First-principles data

B1 rubidium hydride; r²SCAN; calculated direct band gap 3.303 eV; vs experiment: band gap = 4.91 eV (powder, optical transmission)